Ca2AsI (R-3m): theory against experiment

Lattice constant c: measured: 22.29 Å | calculated: r²SCAN 22.37 Å; PBEsol 22.05 Å; HSE06 22.43 Å
Volume: measured: 31.10 Å³/atom (diffraction) | calculated: PBE 31.44 Å³/atom; r2SCAN+rVV10 30.42 Å³/atom; HSE06+D3 29.15 Å³/atom; PET-MAD-S 1.6 (machine-learned potential) 31.09 Å³/atom; PBEsol+D3 28.76 Å³/atom; r²SCAN 31.02 Å³/atom; PBEsol 29.89 Å³/atom; LDA 28.57 Å³/atom; CHGNet 0.3.0+D3(BJ) (machine-learned potential) 29.04 Å³/atom; rev-vdW-DF2 30.34 Å³/atom; HSE06 31.26 Å³/atom; PET-OMAD-S (machine-learned potential) 29.78 Å³/atom; HSEsol 30.15 Å³/atom
Lattice constant a: measured: 4.397 Å | calculated: HSE06 4.395 Å; PBEsol 4.334 Å; r²SCAN 4.383 Å